Calculated properties

Crystal  Space group  Case  Method  Remark  Result  observed
CO2  Pnma  started as Pna21  r²SCAN+D3(BJ)  -  ΔH_f -1.4 eV per atom  -
V2MnBaK2O8  P-3m1  (11-20)-plane biaxial strain: +1%  EV93  -  effective mass of electrons 1.90 m_0  -
GaInF6  R-3  -  SevenNet-l3i5 (machine-learned potential)  -  compression modulus 28 GPa  -
C20H14N2O8  P-1  P = 2 GPa  rVV10  without LO-TO splitting  top zone-centre optical mode 3157 cm^-1  -
PdO2F2  P-1  (100)-plane biaxial strain: +0.8%  r²SCAN+D3(BJ)  -  effective mass of electrons 2.08 m_0  -
SnPb2MgTe3S  Pm  -  HSE06  -  theoretical energy gap 0.9 eV  -
Ga3InPNSb2  Pmm2  -  PET-OMAD-S (machine-learned potential)  -  frequency of the lowest Γ-point optical mode (negative values denote imaginary frequencies) 31.13 cm^-1  -
MgLi5Mn3Ni3  Imm2  -  HSE06  -  theoretical energy gap 0.0 eV  -
MgHg2ZnTe4  Pmm2  -3% uniaxial strain along [001]  HSE06  -  effective mass of electrons 0.09 m_0  -
AuK4I2Cl  P-1  -  PBEsol+D3  -  effective mass of electrons 0.65 m_0  -
V2Al2BaO8  P-3  fixed BaAl2Zr2O8 cell  revPBE0  -  magnetic moment per atom 0.2 μB per atom  -
BiAg3Rb2CsSb  R3m  -  PBEsol  -  modulus of rigidity (Hill average) 9.63 GPa; Young's modulus (Voigt–Reuss–Hill average) 24.70 GPa; C11 31.25 GPa; C12 11.81 GPa; C13 12.80 GPa  -
monoclinic Cu2GeS3  Cc  -1% biaxial strain in the (100) plane  PBEsol  doubtful: the gap is so narrow that the bands may be inverted  hole conductivity effective mass (directional harmonic mean) 0.310 m_0  -
molybdenum tribromide  Pm-3m  -  PBEsol  not the ground state; doubtful  volume per atom 34 Å^3/atom  MoBr3 (Pmmn): volume = 28.53 Å³/atom (diffraction)
GeAsSe  Pnna  (001)-plane biaxial strain: +2.25%, cell clamped out of plane  HSE06+D3(BJ)  -  theoretical minimum direct energy gap 2.278 eV  -
ZnBiPTe  R-3m  (0001)-plane biaxial strain: -1%  rev-vdW-DF2  -  theoretical minimum direct energy gap 0.434 eV  -